Calculated properties

According to PET-OMat-S (machine-learned potential), TiMoCAs (P-6m2) has a volume per atom of 13.3 A^3/atom.
At the r2SCAN meta-GGA level, MgTlBiCl6 (P312) shows a volume per atom of 31.2 A^3/atom.
At the HSE06 hybrid DFT level, FrTl2TaO4 (I-42m) shows a volume per atom of 23.6 A^3/atom.
At the HSE06 hybrid DFT level, MoGeO2 (C2/m, #12) ((010) biaxial strain, ε = -1%) shows a volume per atom of 11.4 A^3/atom.
According to r2SCAN meta-GGA, TlSe-type KInS2 has a volume per atom of 25.6 A^3/atom. Experiment gives KInS2 (C2/c) a volume of 27.91 Å³/atom (diffraction).
At the r2SCAN meta-GGA level, antiperovskite Ca3PbO (Pm-3m, #221) shows a volume per atom of 22.6 A^3/atom. Experiment gives it a volume of 22.77 Å³/atom (diffraction).
According to GAM, Pt2CuAl (Cmmm, #65) has a volume per atom of 14.3 A^3/atom.
At the PET-OMat-S (machine-learned potential) level, lithium indium telluride (P-3m1, #164) (+0.75% [11-20] uniaxial strain) shows a volume per atom of 28.1 A^3/atom.
At the rigid-ion Morse (force field) level, SrCa2O3 (P-3m1) (at 4 GPa) shows a volume per atom of 14.1 A^3/atom.
At the MACE-MPA-0 (machine-learned potential) level, InGaAs2O8 (Immm, #71) shows a volume per atom of 10.9 A^3/atom.
According to SCAN, TiNiCuAl (F-43m) (at 8 GPa) has a volume per atom of 12.2 A^3/atom.
According to PET-OMAD-S (machine-learned potential), Ti2Ru3RhAl2 (P4/mmm) has a volume per atom of 13.6 A^3/atom.
At the mBEEF level, HfCuIn (P63mc, #186) shows a volume per atom of 18.2 A^3/atom.
At the PET-OMat-S (machine-learned potential) level, V3MoO6 (R3, #146) shows a volume per atom of 11.2 A^3/atom.
At the PET-MAD-S 1.6 (machine-learned potential) level, AgAu3SnSb (Pmm2) shows a volume per atom of 20.6 A^3/atom.
According to r2SCAN meta-GGA, MgPd2Ga (P4/mmm) has a volume per atom of 14.9 A^3/atom.